{"formula": "BaO6SrTi2", "sg": "P4mm", "case": "+0.8% biaxial strain in the (001) plane", "xc": "DFT (PBEsol)", "volume [Å³ per atom]": 12.3}
{"formula": "LiO2I", "sg": "Cmcm", "xc": "MACE-MPA-0+D3(BJ) (machine-learned potential)", "remark": "without LO-TO splitting", "highest zone-center phonon [cm⁻¹]": 673}
{"formula": "Ge3SSe4Sn2", "sg": "R3m", "case": "+1.2% biaxial strain in the (10-10) plane", "xc": "r2SCAN meta-GGA", "volume [Å³ per atom]": 25.2}
{"formula": "MgNb5O12", "sg": "C2", "xc": "HSE06 hybrid DFT", "remark": "doubtful: it includes the strain energy of another functional's geometry", "formation energy [eV per atom]": -2.57}
{"formula": "AsSY", "sg": "Pnma", "xc": "PET-OMAD-S (machine-learned potential)", "formation energy [eV per atom]": -1.66}
{"formula": "CuSe2Sr", "sg": "Cmcm", "case": "+2.4% biaxial strain in the (001) plane", "xc": "r2SCAN meta-GGA", "lattice constant a [Å]": 4.389, "lattice constant b [Å]": 20.93, "lattice constant c [Å]": 4.740, "density [g/cm³]": 4.714, "mean distance to the nearest neighbour [Å]": 2.596, "shortest distance from Cu to its first shell of neighbours [Å]": 2.372}
{"formula": "α-P2Zn3", "case": "at 15 GPa", "xc": "r2SCAN meta-GGA", "lattice constant a [Å]": 7.669, "lattice constant c [Å]": 10.74, "density [g/cm³]": 5.429, "mean distance to the nearest neighbour [Å]": 2.263, "shortest distance from Zn to its first shell of neighbours [Å]": 2.254, "longest distance from Zn to its first shell of neighbours [Å]": 2.443, "experiment": "P2Zn3 (tetragonal, P42/nmc) at ambient pressure: a = 8.097, c = 11.45 Å, density = 4.55 g/cm³ (286 K)"}
{"formula": "Co6O16Sr4W", "sg": "Fmm2", "xc": "PBE+U", "largest spin moment on one atom [μB]": 2.950}
{"formula": "CrMnAs2", "sg": "Pmn21", "case": "+1% biaxial strain in the (100) plane", "xc": "DFT (PBEsol)", "volume [Å³ per atom]": 13.9}
{"formula": "brownmillerite Ba2In2O5", "case": "-2% uniaxial strain along [010]", "xc": "r2SCAN meta-GGA", "longest distance from Ba to its first shell of neighbours [Å]": 2.894, "mean transverse strain [%]": 0.648}
{"formula": "CrGaRu", "sg": "P3m1", "xc": "r2SCAN meta-GGA", "elastic constant C13 [GPa]": 106.3, "elastic constant C33 [GPa]": 304.3, "elastic constant C44 [GPa]": 89.44, "largest spin moment on one atom [μB]": 3.140, "Poisson's ratio (Hill average)": 0.281, "longitudinal speed of sound in a polycrystal [km/s]": 5.786}
{"formula": "ZrNb3Se8", "sg": "R-3m", "case": "+2.4% biaxial strain in the (0001) plane", "xc": "MS-PBEl", "calculated band gap [eV]": 0.00}
{"formula": "Pb2TiBiSe6", "sg": "R-3", "xc": "HSE06 hybrid DFT", "remark": "doubtful: the average over energy may be far from the value at the Fermi level itself, and can even change the other way", "density of states within about 0.2 eV of the Fermi level [states/eV per atom]": 0.406}
{"formula": "CInYb3", "sg": "Pm-3m", "case": "-0.5% uniaxial strain along [111]", "xc": "r2SCAN meta-GGA", "volume [Å³ per atom]": 24.6}
{"formula": "ZnGd3O", "sg": "R-3m", "xc": "DFT (PBEsol)", "density of states within about 0.4 eV of the Fermi level [states/eV per atom]": 1.028, "shear modulus (Hill average) [GPa]": 47.40, "Young's modulus (Hill average) [GPa]": 119.1, "elastic constant C11 [GPa]": 141.3, "elastic constant C12 [GPa]": 48.33, "elastic constant C13 [GPa]": 54.86}
{"formula": "CuSi", "sg": "P63/mmc", "xc": "DFT-LDA", "volume [Å³ per atom]": 16.3}
{"formula": "KHgTlCl6", "sg": "P312", "xc": "HSE12s", "calculated smallest direct gap [eV]": 3.516}
{"formula": "Ge2PbSSe2", "sg": "P3m1", "xc": "DFT (PBEsol)", "formation energy [eV per atom]": -0.33}
{"formula": "IrTi3", "sg": "Fm-3m", "xc": "r2SCAN meta-GGA", "remark": "not the ground state", "density of states within about 0.2 eV of the Fermi level [states/eV per atom]": 0.661, "mean Fermi velocity [10⁵ m/s]": 2.505, "spin polarisation near the Fermi level [%]": -31.88, "shear modulus (Hill average) [GPa]": 80.62, "Young's modulus (Hill average) [GPa]": 208.3, "largest spin moment on one atom [μB]": 1.490}
{"formula": "AlCoPtZr", "sg": "F-43m", "case": "on the lattice of TiCoPtAl", "xc": "r2SCAN meta-GGA", "reflectance at 589 nm [%]": 46.49, "refractive index at 589 nm": 4.558, "extinction coefficient at 589 nm": 1.784, "refractive index at 193 nm": 2.032, "extinction coefficient at 193 nm": 2.075}
{"formula": "BaCdO2", "sg": "P4/nmm", "case": "on the lattice of BaZnO2", "xc": "HSE06 hybrid DFT", "calculated smallest direct gap [eV]": 3.822, "median energy of the optical transitions [eV]": 9.619}
{"formula": "SnTe3", "sg": "P4/mmm", "xc": "DFT (PBEsol)", "bulk modulus [GPa]": 52}
{"formula": "nevskite (BiSe)", "case": "+0.75% uniaxial strain along [1-100]", "xc": "SevenNet-l3i5+D3(BJ) (machine-learned potential)", "volume [Å³ per atom]": 29.2, "experiment": "unstrained BiSe (Fm-3m): volume = 26.87 Å³/atom (diffraction)"}
{"formula": "Al2S3", "sg": "I41md", "xc": "PET-OMAD-S (machine-learned potential)", "elastic constant C44 [GPa]": 21.65, "Poisson's ratio (Hill average)": 0.221, "longitudinal speed of sound in a polycrystal [km/s]": 5.282, "transverse speed of sound in a polycrystal [km/s]": 3.162, "elastic Debye temperature [K]": 363.1}
{"formula": "Br5HfIK2", "sg": "I4mm", "xc": "M11", "calculated band gap [eV]": 8.72}
{"formula": "hafnon (HfO4Si)", "case": "-0.5% biaxial strain in the (001) plane", "xc": "MACE-MPA-0 (machine-learned potential)", "energy relative to the unstrained cell [meV/atom]": 0.682, "mean in-plane stress, positive in tension [GPa]": -2.013}
{"formula": "BaFeLaMg2", "sg": "Imma", "case": "C2/m order", "xc": "DFT (PBEsol)", "volume [Å³ per atom]": 27.1}
{"formula": "O4SrW", "sg": "P2/c", "case": "-1.5% uniaxial strain along [001]", "xc": "mBEEF", "remark": "doubtful", "electron effective mass [electron masses]": 2.97}
{"formula": "Sr2CuO2Cl2", "sg": "I4/mmm", "case": "+3% uniaxial strain along [110]", "xc": "DFT-LDA", "density of states within about 0.2 eV of the Fermi level [states/eV per atom]": 0.137, "energy relative to the unstrained cell [meV/atom]": 7.713, "uniaxial stress, positive in tension [GPa]": 4.964}
{"formula": "Pb2SSe", "case": "sheet", "xc": "WC", "remark": "doubtful", "ionization energy [eV]": 4.31}
{"formula": "Pt2Co3Si4", "sg": "P3m1", "xc": "PET-OMat-S (machine-learned potential)", "elastic constant C44 [GPa]": 47.62, "Poisson's ratio (Hill average)": 0.433, "longitudinal speed of sound in a polycrystal [km/s]": 4.760, "transverse speed of sound in a polycrystal [km/s]": 1.641, "elastic Debye temperature [K]": 230.6}
{"formula": "Br6CaCr", "sg": "R-3", "xc": "r2SCAN meta-GGA", "elastic Debye temperature [K]": 179.8}